First-principles data

We ran DFT-HSE06 on LaPt₃B (space group P4mm) and found that its V/N is 16.6 Å³ per atom. We ran DFT-HSE06 on Ta₂MoSi (space group Ama2) and found that its V/N is 15.8 Å³ per atom. We ran PET-OMat-S (machine-learned potential) on SrPdCd4 (space group P-6m2) and found that its V/N is 24.4 Å³ per atom. We ran r²SCAN+rVV10 on V₅Ni (space group Cmmm) and found that its V/N is 12.6 Å³ per atom. We ran PET-OMat-S (machine-learned potential) on PtCd₅ (space group P-6m2) and found that its V/N is 20.9 Å³ per atom. We ran DFT-r2SCAN on TiPt6Si4 (space group P-6m2) and found that its V/N is 15.0 Å³ per atom. We ran r²SCAN+D3(BJ) on MgZr₃ (space group I4/mmm) (+1.5% biaxial strain in the (001) plane) and found that its V/N is 22.4 Å³ per atom. We ran HSEsol on Ta₂Co₃Cu (space group R-3m) (remark: doubtful: the cells may be in different spin or electronic states, so their differences needn't come from the stated change) and found that its V/N is 12.3 Å³ per atom. When Ga₅N₄As (space group Imm2) is calculated with DFT-HSE06, the V/N is 13.2 Å³ per atom. When CuNiO2 (space group C2/m) is calculated with PET-OMat-S (machine-learned potential), the V/N is 9.9 Å³ per atom. When Pb₄CGe₃ (space group Amm2) is calculated with PET-OMAD-S (machine-learned potential), the V/N is 30.1 Å³ per atom. When wurtzite beryllium oxide (space group P6₃mc) is calculated with DFT-r2SCAN, the V/N is 6.9 Å³ per atom. In experiments on BeO (P63mc), the volume is 6.90 Å³/atom (diffraction). When cubic Laves phase LaIr₂ is calculated with DFT-HSE06, the V/N is 18.8 Å³ per atom. When it is measured, the volume is 18.92 Å³/atom (diffraction). We ran DFT-r2SCAN on NbPt (space group P4/mmm) and found that its V/N is 16.1 Å³ per atom. When ordered GeSe₀.₂₅S₀.₇₅ (space group Pm) is calculated with rVV10, the V/N is 22.9 Å³ per atom. We ran DFT (LDA) on Ba₂AlBiO₆ (space group Fm-3m) and found that its V/N is 13.0 Å³ per atom. When NbPd₂P₂ (space group P-3m1) is calculated with AM05, the V/N is 15.3 Å³ per atom. When GeSn3O8 (space group Pmmm) is calculated with DFT-r2SCAN, the V/N is 11.5 Å³ per atom. We ran DFT-PBEsol on Ca₃Ag₂Cu (space group Cmmm) and found that its V/N is 23.2 Å³ per atom. We ran DFT-r2SCAN on Li₂InBS₄ (space group I-4) and found that its V/N is 18.8 Å³ per atom. When NaICl₂ (space group C2/c) (-1% biaxial strain in the (001) plane) is calculated with DFT-r2SCAN, the V/N is 30.1 Å³ per atom. When SrPtH₂ (space group R-3m) is calculated with SCAN+rVV10, the V/N is 16.3 Å³ per atom. When magnesium oxide (space group Fm-3m) (+1.5% uniaxial strain along [111]) is calculated with WC, the V/N is 9.5 Å³ per atom. Experimentally, unstrained MgO (Fm-3m) has a volume of 9.33 Å³/atom (298 K, diffraction). We ran PET-OMat-S (machine-learned potential) on Al₂WO₆ (space group P-31m) and found that its V/N is 9.7 Å³ per atom.